- AgAl7 [P4/mmm]: BEEF-vdW volume 16.6 Å³ per atom
- AlBN2 [P3m1], at 10 GPa: r²SCAN volume 7.9 Å³ per atom
- BeCu2SnTe4 [I-4]: PET-OMat-S (machine-learned potential) volume 27.6 Å³ per atom
- SnSiO4 [Cmmm], -1.5% equibiaxial strain in (001): PBEsol volume 9.7 Å³ per atom
- Sc3Co2Ga [P4/mmm], -2.4% [001] uniaxial strain: HSE06 volume 17.2 Å³ per atom
- Hf2MoPt [Fm-3m]: PBEsol volume 17.4 Å³ per atom
- Li2MgZnH6 [R3], P = 6 GPa: rev-vdW-DF2 volume 8.1 Å³ per atom
- Nb [Fddd], +0.75% biaxial strain in the (010) plane: GFN1-xTB (tight binding) (remark: doubtful: it relaxed to a cell whose proportions differ from the given one's by over 8%) volume 19.6 Å³ per atom [experiment: unstrained Nb (Im-3m): volume = 18.56 Å³/atom (diffraction)]
- BaAuInGe2 [I-4m2]: LAK volume 26.0 Å³ per atom
- MgLi2SiTe4 [I-42m], -1% [100] uniaxial strain: r²SCAN volume 30.3 Å³ per atom
- Ca2Ta2O7 [C2/m]: PBEsol volume 15.9 Å³ per atom [experiment: Ca2Ta2O7 (Fd-3m): volume = 12.67 Å³/atom (diffraction)]
- NaLi3Be2Te2S2 [Cm]: PET-MAD-S 1.6 (machine-learned potential) volume 19.5 Å³ per atom